MoTiCN (space group P4/mmm) | PET-OMat-S (machine-learned potential) | Voigt–Reuss–Hill shear modulus: 123.0 GPa | Hill Young's modulus EH: 322.5 GPa | elastic stiffness c11: 408.9 GPa | elastic stiffness c12: 283.3 GPa | elastic stiffness c13: 140.1 GPa | elastic stiffness c33: 616.9 GPa
aluminum nitride (space group P-6m2) | rev-vdW-DF2 | Voigt–Reuss–Hill shear modulus: 49.91 GPa | Hill Young's modulus EH: 129.1 GPa | elastic stiffness c11: 405.6 GPa | elastic stiffness c12: 276.9 GPa | elastic stiffness c13: 32.25 GPa [expt.: AlN (P63mc): shear modulus 131 GPa, Young's modulus 310 GPa (ceramic, 99.8% purity)]
La2MnAl8 (space group P4/mmm) | MACE-MPA-0 (machine-learned potential) | Voigt–Reuss–Hill shear modulus: 55.85 GPa | Hill Young's modulus EH: 133.3 GPa | elastic stiffness c11: 144.3 GPa | elastic stiffness c12: 30.03 GPa | elastic stiffness c13: 40.33 GPa | elastic stiffness c33: 142.4 GPa
ordered Zn0.25Cd0.75Se (space group P-43m) | Stillinger-Weber (force field) | Voigt–Reuss–Hill shear modulus: 31.63 GPa | Hill Young's modulus EH: 80.19 GPa | elastic stiffness c11: 91.61 GPa | elastic stiffness c12: 40.43 GPa | elastic stiffness c44: 36.45 GPa | ν (Hill average): 0.268
InGa3Al2P6 (space group Cm) | PET-OMAD-S (machine-learned potential) | Voigt–Reuss–Hill shear modulus: 39.91 GPa | Hill Young's modulus EH: 102.1 GPa | ν (Hill average): 0.279 | Vickers hardness (empirical model): 6.026 GPa | longitudinal wave speed cL in a polycrystal: 5.932 km s⁻¹ | S-wave velocity of the polycrystalline material: 3.282 km s⁻¹
Sr2HfRuO6 (space group P4/mmm) | SevenNet-0 (machine-learned potential) | Voigt–Reuss–Hill shear modulus: 70.56 GPa | Hill Young's modulus EH: 184.1 GPa | elastic stiffness c11: 255.8 GPa | elastic stiffness c12: 130.1 GPa | elastic stiffness c13: 97.17 GPa | elastic stiffness c33: 256.1 GPa
ordered AlP0.5As0.5 (space group P-4m2) | DFT (PBEsol) | Voigt–Reuss–Hill shear modulus: 42.55 GPa | Hill Young's modulus EH: 108.3 GPa | elastic stiffness c11: 144.8 GPa | elastic stiffness c12: 33.51 GPa | elastic stiffness c13: 60.08 GPa
CdZn3O4 (space group P-43m) | DFT (PBEsol) | Voigt–Reuss–Hill shear modulus: 31.39 GPa | Hill Young's modulus EH: 87.34 GPa | elastic stiffness c11: 155.4 GPa | elastic stiffness c12: 123.2 GPa | elastic stiffness c44: 48.99 GPa
hexagonal tungstic oxide (space group P6/mmm) | DFT (r2SCAN) | Voigt–Reuss–Hill shear modulus: 121.9 GPa | Hill Young's modulus EH: 302.7 GPa | elastic stiffness c11: 405.7 GPa | elastic stiffness c12: 97.44 GPa | elastic stiffness c13: 38.59 GPa | elastic stiffness c33: 610.7 GPa
ordered Zn0.5Hg0.5S0.5Te0.5 (space group R3m) | MACE-MPA-0 (machine-learned potential) | Voigt–Reuss–Hill shear modulus: 17.11 GPa | Hill Young's modulus EH: 45.57 GPa | elastic stiffness c11: 72.62 GPa | elastic stiffness c12: 33.24 GPa | elastic stiffness c13: 27.67 GPa | elastic stiffness c33: 84.75 GPa
MgTi2O4 (space group Fd-3m) | DFT (r2SCAN) (remark: doubtful) | Voigt–Reuss–Hill shear modulus: 56.82 GPa | Hill Young's modulus EH: 154.1 GPa | elastic stiffness c11: 244.9 GPa | elastic stiffness c12: 145.3 GPa | elastic stiffness c44: 62.04 GPa | ν (Hill average): 0.356
ordered GaP0.5As0.5 (space group P3m1) | DFT (PBE) | Voigt–Reuss–Hill shear modulus: 44.83 GPa | Hill Young's modulus EH: 110.3 GPa | elastic stiffness c11: 134.1 GPa | elastic stiffness c12: 42.15 GPa | elastic stiffness c13: 26.63 GPa
ordered HgS0.4Se0.4Te0.2 (space group R3m) | PET-OMat-S+D3(BJ) (machine-learned potential) | Voigt–Reuss–Hill shear modulus: 12.19 GPa | Hill Young's modulus EH: 33.67 GPa | elastic stiffness c11: 62.51 GPa | elastic stiffness c12: 38.08 GPa | elastic stiffness c13: 36.32 GPa | elastic stiffness c33: 78.90 GPa
trigonal Te (space group P3121) | DFT (PBE) | Voigt–Reuss–Hill shear modulus: 14.73 GPa | Hill Young's modulus EH: 35.78 GPa | elastic stiffness c11: 28.94 GPa | elastic stiffness c12: 6.89 GPa | elastic stiffness c13: 19.96 GPa [expt.: shear modulus 15.5 GPa (trigonal, polycrystal, 293 K), Young's modulus 41 GPa, C11 34.4 GPa (trigonal, single crystal, 298 K), C12 9 GPa (single crystal, 293 K, ultrasonic), C13 25.7 GPa (single crystal)]
HfMoN2 (space group P-6m2) | PET-OMAD-S (machine-learned potential) | Voigt–Reuss–Hill shear modulus: 71.56 GPa | Hill Young's modulus EH: 195.3 GPa | elastic stiffness c11: 338.1 GPa | elastic stiffness c12: 240.0 GPa | elastic stiffness c13: 119.0 GPa | elastic stiffness c33: 533.8 GPa
ordered Zn0.75Hg0.25S0.25Te0.75 (space group Pmm2) | DFT (LDA) | Voigt–Reuss–Hill shear modulus: 23.88 GPa | Hill Young's modulus EH: 62.95 GPa
ordered MnGa0.5Al0.5Ge (space group P4mm) | MACE-MPA-0 (machine-learned potential) | Voigt–Reuss–Hill shear modulus: 52.26 GPa | Hill Young's modulus EH: 133.5 GPa | elastic stiffness c11: 156.0 GPa | elastic stiffness c12: 49.12 GPa | elastic stiffness c13: 70.14 GPa | elastic stiffness c33: 233.9 GPa
cubic perovskite barium tin oxide, using the PbSnO3 cell parameters | PET-OMAD-S (machine-learned potential) | Voigt–Reuss–Hill shear modulus: 105.8 GPa | Hill Young's modulus EH: 264.9 GPa | elastic stiffness c11: 330.5 GPa | elastic stiffness c12: 101.5 GPa | elastic stiffness c44: 100.4 GPa [expt.: unstrained BaSnO3 (Pm-3m): Young's modulus 244 GPa (ceramic, 298 K, 95% dense); unstrained BaSnO3 (cubic, Pm-3m): shear modulus 99.9 GPa (ceramic, 298 K, about 95% dense)]
magnesium germanium nitride (space group P3m1) | DFT (PBEsol) | Voigt–Reuss–Hill shear modulus: 71.72 GPa | Hill Young's modulus EH: 183.6 GPa | elastic stiffness c11: 251.6 GPa | elastic stiffness c12: 97.91 GPa | elastic stiffness c13: 68.04 GPa
rutile TiO2 (space group P42/mnm) | DFT (PBEsol) | Voigt–Reuss–Hill shear modulus: 112.1 GPa | Hill Young's modulus EH: 289.0 GPa | elastic stiffness c11: 278.0 GPa | elastic stiffness c12: 195.5 GPa | elastic stiffness c13: 162.1 GPa [expt.: shear modulus 112.4 GPa (rutile, ultrasonic), Young's modulus 293 GPa (rutile, isotropic average), C11 268 GPa (single crystal, 300 K), C12 176 GPa (rutile, single crystal, 293 K), C13 146 GPa (rutile, 298 K)]
Co2Ni3Si10 (space group I4/mmm) | PET-OMat-S (machine-learned potential) | Voigt–Reuss–Hill shear modulus: 49.91 GPa | Hill Young's modulus EH: 134.6 GPa | elastic stiffness c11: 223.0 GPa | elastic stiffness c12: 97.64 GPa | elastic stiffness c13: 124.2 GPa | elastic stiffness c33: 191.6 GPa
scandium mononitride (space group F-43m), using the InN cell parameters | MACE-MPA-0 (machine-learned potential) | Voigt–Reuss–Hill shear modulus: 38.29 GPa | Hill Young's modulus EH: 100.8 GPa | elastic stiffness c11: 126.4 GPa | elastic stiffness c12: 73.71 GPa | elastic stiffness c44: 49.20 GPa | ν (Hill average): 0.316
Cu2ZnGeTe4 (space group I-42m) | DFT (PBEsol) | Voigt–Reuss–Hill shear modulus: 23.98 GPa | Hill Young's modulus EH: 62.98 GPa | elastic stiffness c11: 77.14 GPa | elastic stiffness c12: 44.96 GPa | elastic stiffness c13: 46.15 GPa | elastic stiffness c33: 75.92 GPa
gallium antimonide | PET-OMAD-S (machine-learned potential) | Voigt–Reuss–Hill shear modulus: 26.07 GPa | Hill Young's modulus EH: 66.22 GPa | elastic stiffness c11: 70.71 GPa | elastic stiffness c12: 36.60 GPa | elastic stiffness c44: 34.65 GPa | ν (Hill average): 0.270 [expt.: shear modulus 35.4 GPa (zincblende, isotropic polycrystal average), Young's modulus 85 GPa (polycrystal, 298 K), C11 88.4 GPa (cubic, single crystal), C12 40.4 GPa (cubic, 298 K), C44 43.3 GPa (cubic, 298 K), Poisson's ratio 0.248 (isotropic average of measured elastic constants)]
CuAu-ordered In0.5Ga0.5Sb | PET-OMAD-S+D3(BJ) (machine-learned potential) | Voigt–Reuss–Hill shear modulus: 23.21 GPa | Hill Young's modulus EH: 60.36 GPa | elastic stiffness c11: 88.13 GPa | elastic stiffness c12: 23.17 GPa | elastic stiffness c13: 40.06 GPa | elastic stiffness c33: 70.67 GPa
Be3ZnO4 (space group I-42m) | DFT (PBE) | Voigt–Reuss–Hill shear modulus: 106.6 GPa | Hill Young's modulus EH: 268.1 GPa | elastic stiffness c11: 287.3 GPa | elastic stiffness c12: 136.8 GPa | elastic stiffness c13: 140.2 GPa
Cd4Zn2S5Te (space group P3m1) | PET-OMAD-S (machine-learned potential) | Voigt–Reuss–Hill shear modulus: 18.70 GPa | Hill Young's modulus EH: 50.77 GPa | elastic stiffness c11: 88.70 GPa | elastic stiffness c12: 45.42 GPa | elastic stiffness c13: 41.24 GPa | elastic stiffness c33: 100.9 GPa
KNa4AgSb2 (space group R-3m) | SevenNet-0+D3(BJ) (machine-learned potential) | Voigt–Reuss–Hill shear modulus: 5.25 GPa | Hill Young's modulus EH: 14.60 GPa | elastic stiffness c11: 42.89 GPa | elastic stiffness c12: 21.13 GPa | elastic stiffness c13: 13.38 GPa | elastic stiffness c33: 27.60 GPa
hcp copper (space group P6_3/mmc) | GFN1-xTB (tight binding) | Voigt–Reuss–Hill shear modulus: 19.11 GPa | Hill Young's modulus EH: 52.76 GPa | elastic stiffness c11: 100.6 GPa | elastic stiffness c12: 63.38 GPa | elastic stiffness c13: 55.30 GPa | elastic stiffness c33: 111.7 GPa [expt.: Cu (Fm-3m): shear modulus 46 GPa (99.90% pure); Cu (phase not stated): Young's modulus 120 GPa (173 K)]
ordered GaTe0.25Se0.375S0.375 (space group Cm) | PET-OMat-S+D3(BJ) (machine-learned potential) | Voigt–Reuss–Hill shear modulus: 15.87 GPa | Hill Young's modulus EH: 40.30 GPa | ν (Hill average): 0.270
GeSi3 (space group P-4m2) | WC | Voigt–Reuss–Hill shear modulus: 57.72 GPa | Hill Young's modulus EH: 141.1 GPa | elastic stiffness c11: 169.7 GPa | elastic stiffness c12: 29.31 GPa | elastic stiffness c13: 55.82 GPa
NbNiSi (space group F-43m) | MACE-MPA-0 (machine-learned potential) | Voigt–Reuss–Hill shear modulus: 70.17 GPa | Hill Young's modulus EH: 185.9 GPa | elastic stiffness c11: 269.1 GPa | elastic stiffness c12: 130.1 GPa | elastic stiffness c44: 70.60 GPa | ν (Hill average): 0.324